Calculated properties

DFT (LDA) predicts that LaGeSi [I-4m2] has an average volume per atom of 22 Å^3/atom.
MACE-MPA-0 (machine-learned potential) predicts that Zn2ZrTiO6 [C2/m] has an average volume per atom of 13 Å^3/atom.
DFT-PBE predicts that SnGe3Te4 [Cmmm] has an average volume per atom of 28 Å^3/atom.
DFT-r2SCAN predicts that KBiS₂ (potassium bismuth sulfide) [Imma] has an average volume per atom of 26 Å^3/atom. Experimentally, KBiS2 (R-3m) has a volume of 27.18 Å³/atom (293 K, diffraction).
DFT-PBEsol predicts that Cu₂InAlO₄ (copper indium aluminum oxide) [C2/m] ([100] axis strained uniaxially by +1%) has an average volume per atom of 12 Å^3/atom.
SevenNet-0 (machine-learned potential) predicts that Ca₃ZrHf₂O₉ (calcium zirconium hafnium oxide) [P4/mmm] has an average volume per atom of 14 Å^3/atom.
DFT-PBE predicts that B2 CoAl [Pm-3m] ([111] axis strained uniaxially by -1%) has an average volume per atom of 12 Å^3/atom.
PET-OMat-S (machine-learned potential) gives the Fe-Pt-Ni compound Fe₃Pt₄Ni₅ [Amm2] ((010) in-plane biaxial strain of +4.5%) an average volume per atom of 14 Å^3/atom.
DFT-PBEsol gives Ga₂AlInAs₃Sb [Pmm2] ((010) in-plane biaxial strain of -4.5%) an average volume per atom of 24 Å^3/atom.
SCAN predicts that KF (potassium fluoride) [Fm-3m] has an average volume per atom of 18 Å^3/atom. As measured, it has a volume of 19.11 Å³/atom (diffraction).
DFT-r2SCAN gives HfW2MoN4 [P-3m1] (+3% biaxial strain in the (10-10) plane) an average volume per atom of 11 Å^3/atom.
PET-OMat-S+D3(BJ) (machine-learned potential) gives Hg3SO6 [P3121] (-1.2% biaxial strain in the (0001) plane) an average volume per atom of 15 Å^3/atom. In experiments on unstrained Hg3SO6 (P31), the volume is 14.37 Å³/atom (diffraction).
Tersoff (force field) gives ordered Ge₀.₈Si₀.₂ [Imma] ((010) in-plane biaxial strain of -3%) an average volume per atom of 21 Å^3/atom.
DFT-PBEsol gives tennantite (Cu₁₂As₄S₁₃) ((001) in-plane biaxial strain of +2%) an average volume per atom of 18 Å^3/atom. In the lab, unstrained Cu12As4S13 (I-43m) shows a volume of 18.24 Å³/atom (diffraction).
DFT-PBE gives the Sr-Zn-Bi compound Sr₂ZnBi₂ [Ibam] ([001] axis strained uniaxially by +1.2%) an average volume per atom of 35 Å^3/atom.
SevenNet-l3i5 (machine-learned potential) gives NdAlGe (neodymium aluminum germanide) [I4₁md] an average volume per atom of 22 Å^3/atom.